First-principles data

Experimentally, AlTi2C (P63/mmc) has a = 3.062, c = 13.668 Å (X-ray diffraction refinement). With rev-vdW-DF2, we obtain for 211 MAX phase AlTi$_2$C an a-axis lattice constant of 3.056 Å and a unit cell dimension c of 13.663 Å.